We ran DFT (r2SCAN) on Cu2ZnSnS4 (P-42m) and found that its volume per atom is 20 Å³ per atom. In the lab, Cu2ZnSnS4 (I-4) shows a volume of 20.02 Å³/atom (293 K, diffraction).